Crystal	Symmetry	System	Functional	Result	measured
Cu2KSe4Ta	Ama2, no. 40	+1% biaxial strain in the (010) plane	r²SCAN	cell parameter a 7.824 Å; b-axis length 18.98 Å; lattice parameter c 5.734 Å; density 5.172 g/cm^3; average distance from each atom to its closest neighbor 2.554 Å; minimum distance from K to its nearest neighbors 3.450 Å	Cu2KSe4Ta (Ama2): a = 7.662, b = 18.829, c = 5.66 Å (diffraction, on the paper's own axes)
Ga2GeTe4	I-4m2, no. 119	at 3 GPa	PBEsol	cell parameter a 5.647 Å; lattice parameter c 11.04 Å; density 6.818 g/cm^3; average distance from each atom to its closest neighbor 2.758 Å; mean bond length between the Ga site and its 6 nearest neighbours 2.800 Å	-
Co3GeSi2Ti3	P-62m, no. 189	+0.8% biaxial strain in the (0001) plane	PBE	cell parameter a 6.099 Å; lattice parameter c 3.746 Å; density 6.182 g/cm^3; average distance from each atom to its closest neighbor 2.429 Å; minimum distance from Ge to its nearest neighbors 2.412 Å; longest Ge bond length in the first coordination shell 2.675 Å	-
AlGaMgO4	Imma, no. 74	-1% biaxial strain in the (001) plane	PBE	cell parameter a 5.774 Å; b-axis length 5.853 Å; lattice parameter c 8.428 Å; density 4.314 g/cm^3; average distance from each atom to its closest neighbor 1.955 Å; minimum distance from Al to its nearest neighbors 1.943 Å	-
Pt4SSe4Te3	P3m1	-	PBE+D3(BJ)	cell parameter a 3.860 Å; lattice parameter c 19.43 Å; density 10.01 g/cm^3; average distance from each atom to its closest neighbor 2.577 Å; minimum distance from Te to its nearest neighbors 2.635 Å; longest Te bond length in the first coordination shell 2.667 Å	-
smithsonite (zinc carbonate)	-	-	r²SCAN	cell parameter a 4.650 Å; lattice parameter c 14.96 Å; density 4.459 g/cm^3; average distance from each atom to its closest neighbor 1.449 Å	a = 4.653, c = 15.025 Å (calcite type (smithsonite), 299 K, X-ray diffraction), density = 4.434 g/cm³ (smithsonite, from X-ray cell)
GeO8Si2Sn	Pm, no. 6	+1% biaxial strain in the (010) plane	PBE	cell parameter a 4.460 Å; b-axis length 2.876 Å; lattice parameter c 9.075 Å; density 5.357 g/cm^3; average distance from each atom to its closest neighbor 1.868 Å; minimum distance from O to its nearest neighbors 1.827 Å	-
Si7Sn	Pm, no. 6	-	r²SCAN	cell parameter a 6.503 Å; b-axis length 3.922 Å; lattice parameter c 6.815 Å; density 3.012 g/cm^3; average distance from each atom to its closest neighbor 2.380 Å; β angle of the conventional unit cell 90.02 deg	-
Bi3SbTe6	R3m	-1% biaxial strain in the (0001) plane	PBE+D3(BJ)	cell parameter a 4.310 Å; lattice parameter c 61.05 Å; density 7.682 g/cm^3; average distance from each atom to its closest neighbor 3.074 Å; minimum distance from Bi to its nearest neighbors 3.055 Å; longest Bi bond length in the first coordination shell 3.230 Å	-
MgCd2PAs	P3m1	-	PBEsol	cell parameter a 4.216 Å; lattice parameter c 6.804 Å; density 5.629 g/cm^3; average distance from each atom to its closest neighbor 2.687 Å	-
ScLuAl2O6	Pmma	at 6 GPa	PBE	cell parameter a 7.386 Å; b-axis length 5.132 Å; lattice parameter c 5.091 Å; density 6.365 g/cm^3; average distance from each atom to its closest neighbor 1.923 Å; minimum distance from O to its nearest neighbors 1.859 Å	-
ZnSO4 (anhydrous zinc sulfate)	Pnma, no. 62	-	PBE	cell parameter a 8.702 Å; b-axis length 6.835 Å; lattice parameter c 4.845 Å; density 3.721 g/cm^3; average distance from each atom to its closest neighbor 1.572 Å; minimum distance from Zn to its nearest neighbors 1.990 Å	a = 8.604, b = 6.746, c = 4.774 Å (crystal structure refinement, on the paper's own axes), density = 3.8 g/cm³
α-quartz GeO2	P3221	-	PBEsol	cell parameter a 4.988 Å; lattice parameter c 5.691 Å; density 4.251 g/cm^3; average distance from each atom to its closest neighbor 1.752 Å	a = 4.987, c = 5.652 Å (alpha-quartz type, 300 K, diffraction), density = 4.228 g/cm³ (hexagonal, α-quartz type)
CoFeK2Se4	C2, no. 5	+1.2% biaxial strain in the (001) plane	PBE	cell parameter a 7.380 Å; b-axis length 11.91 Å; lattice parameter c 5.523 Å; density 3.773 g/cm^3; average distance from each atom to its closest neighbor 2.603 Å; minimum distance from Se to its nearest neighbors 2.324 Å	-
Al2Co2Ti3	C2/m, no. 12	-	PBEsol	cell parameter a 10.38 Å; b-axis length 2.894 Å; lattice parameter c 6.586 Å; density 5.447 g/cm^3; average distance from each atom to its closest neighbor 2.506 Å; β angle of the conventional unit cell 103.6 deg	-
CGe4Si4Sn	Cm, no. 8	+0.8% biaxial strain in the (001) plane	r²SCAN	cell parameter a 12.90 Å; b-axis length 3.824 Å; lattice parameter c 9.370 Å; density 4.422 g/cm^3; average distance from each atom to its closest neighbor 2.245 Å; minimum distance from Sn to its nearest neighbors 2.250 Å	-
B2 cobalt aluminide	-	at 5 GPa	PBE	cell parameter a 2.826 Å; density 6.320 g/cm^3; average distance from each atom to its closest neighbor 2.448 Å; minimum distance from Co to its nearest neighbors 2.448 Å; longest Co bond length in the first coordination shell 2.448 Å; volume change -2.602 %	CoAl (Pm-3m) at ambient pressure: a = 2.86 Å; CoAl (B2, Pm-3m) at ambient pressure: density = 6.14 g/cm³ (from lattice parameters)
AlRu2Ti	P4/mmm, no. 123	+2% uniaxial strain along [001]	PBEsol	cell parameter a 3.003 Å; lattice parameter c 6.117 Å; density 8.336 g/cm^3; average distance from each atom to its closest neighbor 2.614 Å; minimum distance from Ti to its nearest neighbors 2.622 Å; longest Ti bond length in the first coordination shell 2.622 Å	-
chalcopyrite CuInSe2	I-42d	+2.4% uniaxial strain along [110]	PBEsol	cell parameter a 5.836 Å; lattice parameter c 11.42 Å; density 5.743 g/cm^3; average distance from each atom to its closest neighbor 2.455 Å; minimum distance from In to its nearest neighbors 2.620 Å; longest In bond length in the first coordination shell 2.630 Å	unstrained CuInSe2 (chalcopyrite, I-42d): a = 5.785, c = 11.57 Å (298 K), density = 5.77 g/cm³
Hf3Se7TaTe	P3m1, no. 156	-3% uniaxial strain along [0001]	rVV10	cell parameter a 3.768 Å; lattice parameter c 24.46 Å; density 7.711 g/cm^3; average distance from each atom to its closest neighbor 2.702 Å; minimum distance from Se to its nearest neighbors 2.668 Å; longest Se bond length in the first coordination shell 2.697 Å	-
elpasolite F6K2LiSc	Fm-3m, no. 225	at 6 GPa	PBE	cell parameter a 7.990 Å; density 3.179 g/cm^3; average distance from each atom to its closest neighbor 2.157 Å; mean bond length between the K site and its 12 nearest neighbours 2.825 Å	-
AsSbSnZn	R3m, no. 160	+2% uniaxial strain along [1-100]	PBEsol	cell parameter a 4.315 Å; lattice parameter c 21.11 Å; density 5.649 g/cm^3; average distance from each atom to its closest neighbor 2.586 Å; minimum distance from As to its nearest neighbors 2.492 Å; longest As bond length in the first coordination shell 2.593 Å	-
PdPtTe2	P-3m1, no. 164	at 3 GPa	PBEsol	cell parameter a 4.172 Å; lattice parameter c 5.561 Å; density 11.03 g/cm^3; average distance from each atom to its closest neighbor 2.770 Å; minimum distance from Pd to its nearest neighbors 2.780 Å; longest Pd bond length in the first coordination shell 2.796 Å	-
Al4Ni3	C2/m, no. 12	+2% uniaxial strain along [010]	PBEsol	cell parameter a 11.33 Å; b-axis length 3.918 Å; lattice parameter c 4.694 Å; density 4.763 g/cm^3; average distance from each atom to its closest neighbor 2.394 Å; minimum distance from Ni to its nearest neighbors 2.381 Å	-
LiAlTe2 (lithium aluminum telluride)	R3m, no. 160	-	PBEsol	cell parameter a 4.331 Å; lattice parameter c 21.63 Å; density 4.099 g/cm^3; average distance from each atom to its closest neighbor 2.584 Å	-
Al2LuO6Y	P-3m1, no. 164	at 10 GPa	PBEsol	cell parameter a 3.340 Å; lattice parameter c 11.22 Å; density 6.338 g/cm^3; average distance from each atom to its closest neighbor 1.896 Å; minimum distance from O to its nearest neighbors 1.789 Å; longest O bond length in the first coordination shell 1.928 Å	-
paraelectric LN	R-3c, no. 167	at 3 GPa	PBEsol	cell parameter a 5.151 Å; lattice parameter c 13.57 Å; density 4.726 g/cm^3; average distance from each atom to its closest neighbor 1.945 Å; minimum distance from O to its nearest neighbors 1.938 Å; longest O bond length in the first coordination shell 1.974 Å	LiNbO3 (R-3c) at ambient pressure: a = 5.138, c = 13.499 Å (diffraction); LiNbO3 (R3c) at ambient pressure: density = 4.7 g/cm³ (single crystal, Li-deficient)
Cu2Ru	Fm-3m, no. 225	-	PBE	cell parameter a 5.747 Å; density 7.985 g/cm^3; average distance from each atom to its closest neighbor 2.488 Å	-
CaTiMoO6	P312	-2% uniaxial strain along [0001]	r²SCAN	cell parameter a 5.141 Å; lattice parameter c 4.900 Å; density 4.145 g/cm^3; average distance from each atom to its closest neighbor 1.970 Å; minimum distance from Mo to its nearest neighbors 1.915 Å; longest Mo bond length in the first coordination shell 1.915 Å	-
Ag3Cl5Na2	C2/m, no. 12	-2% biaxial strain in the (100) plane	PBEsol	cell parameter a 13.16 Å; b-axis length 3.847 Å; lattice parameter c 9.220 Å; density 4.426 g/cm^3; average distance from each atom to its closest neighbor 2.719 Å; minimum distance from Na to its nearest neighbors 2.744 Å	-
NiAs-type chromium antimonide	-	no spin	PBEsol	cell parameter a 4.137 Å; lattice parameter c 4.849 Å; density 8.029 g/cm^3; average distance from each atom to its closest neighbor 2.551 Å	CrSb (NiAs type, P63/mmc): a = 4.11, c = 5.47 Å (composition may deviate from nominal); CrSb (hexagonal, P63/mmc): density = 7.11 g/cm³ (298 K)
InGaAl2O6	Cm	-3% biaxial strain in the (010) plane	PBEsol	cell parameter a 11.97 Å; b-axis length 3.136 Å; lattice parameter c 5.682 Å; density 5.343 g/cm^3; average distance from each atom to its closest neighbor 1.830 Å; minimum distance from Ga to its nearest neighbors 1.804 Å	-